First-principles data

Experiment gives unstrained CdGeAs2 (I-42d) a band gap of 0.53 eV. chalcopyrite cadmium germanium diarsenide (-1.5% uniaxial deformation along [110]) was studied in HSE06 hybrid DFT, where its computed minimum direct band gap equals 0.530 eV, its E_strain equals 1.573 meV atom⁻¹ and its uniaxial tensile stress (negative in compression) equals -1.324 GPa.
Within r2SCAN meta-GGA, Ag2 Cu3 Zn1 (space group P4/mmm, No. 123) is found to have a cell volume per atom of 13.8 Å³ per atom.
Within sX-LDA, ordered Sc0.5In0.5N (space group P-4m2, No. 115) (under uniaxial strain of +1.5% in the [001] direction, other dimensions fixed) is found to have a computed minimum direct band gap of 2.365 eV.
Ca1 Mg1 Se2 (space group P4/mmm, No. 123) (-0.5% isotropic strain within the (100) plane) was studied in r2SCAN meta-GGA, where its cell volume per atom equals 23.4 Å³ per atom.
Within HSE06 hybrid DFT, GeSi3O8 (space group Pmmm) is found to have a computed minimum direct band gap of 6.167 eV.
ordered Sr0.75Ca0.25Se2 (space group P2, No. 3) was studied in PET-OMat-S (machine-learned potential), where its polycrystalline transverse sound velocity equals 1.769 km s⁻¹ and its Debye temperature derived from elastic moduli equals 191.3 K.
YAgNi (space group Imma) was studied in DFT (PBEsol), where its frequency of the lowest Γ-point optical mode (negative values denote imaginary frequencies) equals -29.50 cm-1.
Within HSE06 hybrid DFT, Mg3 O7 Zn4 (space group R3m, No. 160) (+2% isotropic strain within the (0001) plane) is found to have a computed minimum direct band gap of 2.948 eV.